DFT results

PBEsol predicts that Al2Ga2PAs3 (space group R3m) has a formation energy from the elements of -0.40 eV atom⁻¹.

PBE gives LaBiSc2O6 (space group I-42m) (remark: doubtful: it includes the strain energy of another functional's geometry) a formation energy from the elements of -2.84 eV atom⁻¹.

PBE+D3(BJ) predicts that NbMoS2Se2 (space group P3m1) has a formation energy from the elements of -0.92 eV atom⁻¹.

PET-OMat-S (machine-learned potential) predicts that TiCo2 (space group P63/mmc) has a formation energy from the elements of -0.31 eV atom⁻¹.

LDA gives rhombohedral AgBiSe2 (space group R-3m) a formation energy from the elements of -0.22 eV atom⁻¹. As measured, AgBiSe2 (P-3m1) has a formation enthalpy of -94.1 kJ/mol (298 K, EMF).

PBEsol predicts that TaTiC2 (space group P4/mmm) has a formation energy from the elements of -0.86 eV atom⁻¹.

vdW-DF-cx gives γ-Si3N4 (remark: doubtful: it includes the strain energy of another functional's geometry) a formation energy from the elements of -1.32 eV atom⁻¹. As measured, it has a formation enthalpy of -776 kJ/mol (powder, oxide melt drop solution calorimetry).

PBE gives zircon-type LuPO4 (remark: doubtful: it includes the strain energy of another functional's geometry) a formation energy from the elements of -2.91 eV atom⁻¹. As measured, it has a formation enthalpy of -1956 kJ/mol, or -3.378 eV/atom (powder, 298.15 K, oxide-melt solution calorimetry).

PBE gives InGaSe3 (space group R-3c) a formation energy from the elements of -0.31 eV atom⁻¹.

PW91+SOC predicts that SnSi3C2Ge2 (space group Pmm2) (remark: doubtful: it includes the strain energy of another functional's geometry) has a formation energy from the elements of 0.39 eV atom⁻¹.

LDA predicts that a 2D sheet of SnSSe has a formation energy from the elements of -0.34 eV atom⁻¹.

SCAN gives HfZrO4 (space group P4/mmm) (remark: doubtful: it includes the strain energy of another functional's geometry) a formation energy from the elements of -3.81 eV atom⁻¹.

rev-vdW-DF2 gives tetradymite-type Sb2SeTe2 (space group R-3m) a formation energy from the elements of -0.19 eV atom⁻¹.

PET-OMAD-S (machine-learned potential) gives AlB5N6 (space group P-62m) (remark: doubtful: it includes the strain energy of another functional's geometry) a formation energy from the elements of -1.13 eV atom⁻¹.

SCAN gives GeSi2C3 (space group C2/m) (remark: doubtful: it includes the strain energy of another functional's geometry) a formation energy from the elements of 0.55 eV atom⁻¹.

TPSS gives MgGeN2 (space group P3m1) a formation energy from the elements of -0.44 eV atom⁻¹.

r2SCAN gives ThIr5 (space group P6/mmm) a formation energy from the elements of -0.46 eV atom⁻¹.

rev-vdW-DF2 gives Pb2ZnO3 (space group P4mm) a formation energy from the elements of -1.20 eV atom⁻¹.

SevenNet-0 (machine-learned potential) predicts that Li2SrMgP2O8 (space group P-3) has a formation energy from the elements of -2.67 eV atom⁻¹.

SevenNet-l3i5 (machine-learned potential) gives WMoN2 (space group P-3m1) a formation energy from the elements of -0.31 eV atom⁻¹.

PBE predicts that Sn2BiNbO6 (space group P4/mmm) has a formation energy from the elements of -1.31 eV atom⁻¹.

AM05 gives alpha-quartz SiO2 (space group P3221) a formation energy from the elements of -2.74 eV atom⁻¹. As measured, it has a formation enthalpy of -910.94 kJ/mol (alpha, 298 K).

PBE gives Lu3Fe4Sn4 (space group Immm) a formation energy from the elements of -0.24 eV atom⁻¹.

PBE+D3(BJ) gives WSTe (space group P-3m1) a formation energy from the elements of -0.45 eV atom⁻¹.

MACE-MPA-0 (machine-learned potential) gives MgCdZn2O4 (space group P3m1) (P3m1-ordered, unlike-pair fraction 10%) a formation energy from the elements of -1.74 eV atom⁻¹.

PBEsol predicts that MgSiBi2 (space group P3m1) has a formation energy from the elements of 0.26 eV atom⁻¹.

SevenNet-0 (machine-learned potential) predicts that PbSrRu2O6 (space group P4mm) has a formation energy from the elements of -1.36 eV atom⁻¹.

PBEsol predicts that WP (space group P-6m2) has a formation energy from the elements of -0.49 eV atom⁻¹.

PBE predicts that MgZn3Se4 (space group Cm) has a formation energy from the elements of -0.83 eV atom⁻¹.

PBEsol predicts that CrMoN2 (space group P-3m1) has a formation energy from the elements of -0.66 eV atom⁻¹.

PET-OMAD-S+D3(BJ) (machine-learned potential) gives InGaP2 (space group Aem2) a formation energy from the elements of -0.25 eV atom⁻¹.

PBE+D3(BJ) predicts that SnS2 (space group Fd-3m) has a formation energy from the elements of -0.55 eV atom⁻¹. In experiments on SnS2 (P-3m1), the formation enthalpy is -167 kJ/mol (298 K).